Simulation summary

formula, space group, theory, formation energy [eV per atom], expt.
Ge2VO6, C2/c, r2SCAN+U, -2.01, -
Ta2MoC3, C2/m, r²SCAN, -0.41, -
CuGa15As15At, Cm, r2SCANh, -0.40, -
Hf4Nb6CdSn4C8, P2/m, r²SCAN, -0.65, -
Ag3Ti2S6, R-3, r2SCAN+rVV10, -0.70, -
CsCuTe, Pmma, HSEsol, -0.69, -
Sr4Sm4Ga3AlO16, Cm, rev-vdW-DF2, -2.99, -
Na2Ti4O9, P2_1/m, r2SCAN+rVV10, -3.11, -
rock-salt CaO, Fm-3m, r2SCAN+rVV10, -3.28, "formation enthalpy -151.9 kcal/mol, or -3.294 eV/atom (cubic)"
monoclinic BaCO3, -, r2SCAN+rVV10, -2.48, "BaCO3 (witherite, Pnma): formation enthalpy -1216.3 kJ/mol (298 K)"
PaPd6Pb, P4/mmm, r²SCAN, -0.57, -
CaAgGe, Pnma, r²SCAN, -0.49, -
Ti3Tl2B4, R-3m, r²SCAN, -0.64, -
Al8SnO14, C2/m, r²SCAN, -3.02, -
CsC9, P6_3/mmc, r²SCAN, -0.06, -
BiCdZnO2(PO4), Pnma, PBEsol, -1.72, -
TlNiCo2S6, P-31m, r²SCAN, -0.41, -
ordered Ba0.8Sr0.2O, I4/m, PBE0, -2.62, -
KCuU2V2O12, P21/c, r2SCANh, -2.75, -
Mo23Rh4Al3, P4/nmm, r²SCAN, -0.20, -
NiPd2Si6, P-3m1, r²SCAN, -0.19, -
CsInS2, C2/c, r2SCAN+rVV10, -1.21, -
A15 V3Si, -, r²SCAN, -0.51, formation enthalpy -36.9 kcal/mol (298 K)
KCo3O6, Pmm2, r²SCAN, -1.34, -
alpha2-Ti3Al, -, r²SCAN, -0.30, formation enthalpy -100 kJ/mol
TiCuAl2, P4/mmm, r²SCAN, -0.41, -
Sc3Co2Si3, Cmcm, r²SCAN, -0.80, -
Ba2Sc5In3O2, I4/mmm, r²SCAN, -1.41, -
Zr2Si, I4/mcm, r²SCAN, -0.83, formation enthalpy -0.72 eV/atom (298 K)
InTi4N3, P63/mmc, r²SCAN, -1.60, -
MgAl2S4, Pnma, HSE06, -1.35, -
Cu2WMoO8, C2/m, r²SCAN, -1.66, -